First-principles data

formula & space group & system & method & remark & maximum zone-center phonon frequency (no LO-TO splitting) [1/cm] & measured \\
\hline
TiVMoC2 & R3m & - & PET-OMat-S (machine-learned potential) & without LO-TO splitting & 671 & - \\
rock-salt tin antimonide & - & - & PET-OMAD-S (machine-learned potential) & without LO-TO splitting & 83 & - \\
alpha-germanium(II) telluride & - & +3% equibiaxial strain in (11-20) & CHGNet 0.3.0 (machine-learned potential) & doubtful; without LO-TO splitting & 83 & unstrained GeTe (rhombohedral, R3m): highest zone-centre phonon = 140 cm⁻¹ (A1 mode, Raman) \\
zinc-blende AlAs & F-43m & +1% biaxial strain in the (111) plane & DFT-PBEsol & without LO-TO splitting & 350 & unstrained AlAs (zinc blende, F-43m): highest zone-centre phonon = 363 cm⁻¹ (Raman) \\
PbSb2O6-type strontium metaantimonate & - & - & DFT-PBEsol & without LO-TO splitting & 648 & - \\
TiAl2 & Cmcm & - & DFT-PBEsol & without LO-TO splitting & 346 & - \\
MgGa2GeN4 & I-4 & - & PET-OMAD-S (machine-learned potential) & without LO-TO splitting & 682 & - \\
In2Si2O7 & C2/m & - & DFT-PBEsol & without LO-TO splitting & 1131 & highest zone-centre phonon = 1175 cm⁻¹ (infrared spectroscopy) \\
NbAs & P-6m2 & - & PET-OMAD-S (machine-learned potential) & without LO-TO splitting & 275 & NbAs (I41md): highest zone-centre phonon = 268 cm⁻¹ (at room temperature, by Raman spectroscopy, on a single crystal) \\
rock-salt yttrium monosulphide & Fm-3m & - & DFT-PBE & without LO-TO splitting & 282 & - \\
strontium nitride chloride & R-3m & - & DFT-PBEsol & without LO-TO splitting & 388 & - \\
zinc-blende gallium monoarsenide & - & +1.5% equibiaxial strain in (111) & DFT-PBEsol & without LO-TO splitting & 264 & unstrained GaAs (F-43m): highest zone-centre phonon = 269 cm⁻¹ (far-infrared ellipsometry) \\
CsCl-type LiAg & Pm-3m & - & PET-OMAD-S (machine-learned potential) & without LO-TO splitting & 338 & - \\
NbVB & P3m1 & - & DFT-PBEsol & without LO-TO splitting & 637 & - \\
ScYAlN3 & P3m1 & - & PET-MAD-S 1.6 (machine-learned potential) & without LO-TO splitting & 706 & - \\
B1 lanthanum monotelluride & - & -3% equibiaxial strain in (111) & DFT-PBE & without LO-TO splitting & 150 & - \\
ScAgO2 & P63/mmc & - & DFT-PBEsol & without LO-TO splitting & 672 & - \\
NiSn2 & P-3m1 & - & DFT-PBEsol & without LO-TO splitting & 205 & - \\
low cristobalite (silicon(IV) oxide) & - & under 1.5 GPa pressure & PET-OMAD-S (machine-learned potential) & without LO-TO splitting & 1141 & SiO2 (P41212) at ambient pressure: highest zone-centre phonon = 1196 cm⁻¹ (powder, infrared spectroscopy) \\
alpha-B & R-3m & -1% biaxial strain in the (0001) plane & DFT-PBEsol & without LO-TO splitting & 1198 & - \\
AgAuI2 & I4/mcm & - & PET-OMat-S (machine-learned potential) & without LO-TO splitting & 169 & - \\
alpha-molybdenum diboride & P6/mmm & under 20 GPa pressure & DFT-PBE & without LO-TO splitting & 896 & - \\
NbFeSb & F-43m & - & PET-OMAD-S (machine-learned potential) & without LO-TO splitting & 257 & - \\
TlSe-type thallium indium selenide & - & - & DFT-PBEsol & without LO-TO splitting & 227 & - \\